Compound & Space group & Case & Method & Result & measured \\
\hline
MgMoN2 & P63mc & - & PET-OMAD-S (machine-learned potential) & mean atomic volume 10.7 Å3/atom & MgMoN2 (P63/mmc): volume = 9.68 Å³/atom (298 K, diffraction) \\
BiSb3SeTe5 & - & sheet, +4% uniaxial strain in its plane, at right angles to a shortest lattice vector & DFT-PBEsol & electron effective mass m* 0.10 m₀ & - \\
RbGaTe$_{2}$ & Ama2, No. 40 & - & DFT-PBEsol & calculated E$_{g}$ (direct) 1.132 eV & - \\
La$_{4}$GeZrO$_{10}$ & Amm2, No. 38 & - & hybrid DFT (HSE06) & calculated E$_{gap}$ 4.58 eV & - \\
Hf$_{7}$Si & I4/mmm, No. 139 & - & LAK & formation enthalpy 0.06 eV atom⁻¹ & - \\
PbSi$_{5}$Ge$_{6}$ & P3m1, No. 156 & at 0.5 GPa & DFT (r2SCAN) & electronic density of states near the Fermi level (within about 0.4 eV) 0.137 states/eV per atom & - \\
CoIrSi & P63/mmc & - & DFT (r2SCAN) & mean atomic volume 11.9 Å3/atom & - \\
Zr$_{2}$NbSi$_{2}$ & P4/mbm, No. 127 & -2.4% uniaxial strain along [110] & DFT-PBEsol & electronic density of states near the Fermi level (within about 0.2 eV) 0.412 states/eV per atom; E(ε) − E(0) 9.101 meV per atom; uniaxial tensile stress (negative in compression) -6.764 GPa & - \\